Calculated properties

Q: What does AM05 give for CoZnMn2Ge2 (space group P-6m2)?
A: The mean atomic volume is 12.6 Å3/atom.

Task: estimate the PBE result for VTi2WO8 (space group C2/m) (under biaxial strain of +0.5% in the (010) plane).
Answer: mean atomic volume 11.0 Å3/atom

Q: What does PBE give for Sn2InCu3Ag2 (space group Pm) (P = 4.5 GPa)?
A: The mean atomic volume is 17.7 Å3/atom.

Task: estimate the PET-MAD-S 1.6+D3(BJ) (machine-learned potential) result for PtSn2Se6 (space group P-3m1) (uniaxial strain ∥ [11-20]: -2.4%).
Answer: mean atomic volume 24.1 Å3/atom

Task: estimate the r2SCAN result for Al2GaInN4 (space group P-6m2) (P = 6 GPa).
Answer: mean atomic volume 11.2 Å3/atom

Q: What does GFN1-xTB (tight binding) give for SnSiGe2 (space group P3m1) (uniaxial strain ∥ [1-100]: +3%)?
A: The mean atomic volume is 25.8 Å3/atom.

Task: estimate the r2SCAN+rVV10 result for 1T-platinum diselenide (space group P-3m1).
Answer: mean atomic volume 21.2 Å3/atom
As measured, it has a volume of 20.18 Å³/atom (diffraction).

Q: What does r2SCAN give for Hf2N2O (space group C2/c)?
A: The mean atomic volume is 12.4 Å3/atom.

Task: estimate the LDA result for hcp nickel (space group P6_3/mmc).
Answer: mean atomic volume 10.1 Å3/atom
Measurements on Ni (Fm-3m) find a volume of 10.94 Å³/atom (diffraction).

Task: estimate the PBEsol result for Sn2Ag3Pd3 (space group Pmm2).
Answer: mean atomic volume 16.7 Å3/atom

Q: What does PBE give for Sn2Zn3MgSi2N8 (space group C2) (uniaxial strain ∥ [100]: +1.2%)?
A: The mean atomic volume is 12.3 Å3/atom.

Q: What does GFN1-xTB (tight binding) give for CoNi3GeSi3 (space group Pm) (-1% biaxial strain in the (001) plane) (remark: doubtful: it relaxed to a cell whose proportions differ from the given one's by over 8%)?
A: The mean atomic volume is 13.1 Å3/atom.